First-principles data

PBE gives tetragonal MgZnF4 in P-421m, no. 113 (+2% biaxial strain parallel to (001), zero out-of-plane strain) a theoretical smallest direct gap of 4.840 eV.
PBEsol predicts that rhombohedral LiOs2AgO6 in R32, no. 155 has a ΔH_f of -0.99 eV per atom.
WC gives FeCo2B in Pnma a net magnetization of 1.15 μ_B/atom.
PBEsol predicts that La2Ru3Fe3Si4 in P2/m has a net magnetization of 0.32 μ_B/atom.
r2SCAN gives tetragonal Mn3BN3 in P4/mmm, no. 123 a density of states within about 0.2 eV of the Fermi energy of 0.436 states/eV per atom, an electron spin polarization in an energy window around E_F of 26.01 % and a maximum local spin moment of 3.176 μB.
PBEsol predicts that Nb4CN3 in P-3m1 (+1.5% uniaxial strain along [0001], other dimensions held) has a density of states within about 0.2 eV of the Fermi energy of 0.356 states/eV per atom, a total energy per atom referenced to zero strain of 3.687 meV per atom and an axial stress under uniaxial loading (tensile positive) of 7.506 GPa.
PBEsol predicts that pyrite-type RuS2 in Pa-3, no. 205 has a mean atomic volume of 14.5 A^3/atom. In experiments on RuS2 (Pa-3), the volume is 14.72 Å³/atom (diffraction).
PBE+U gives rhombohedral TiRuO3 in R-3, no. 148 a mean atomic volume of 10.7 A^3/atom.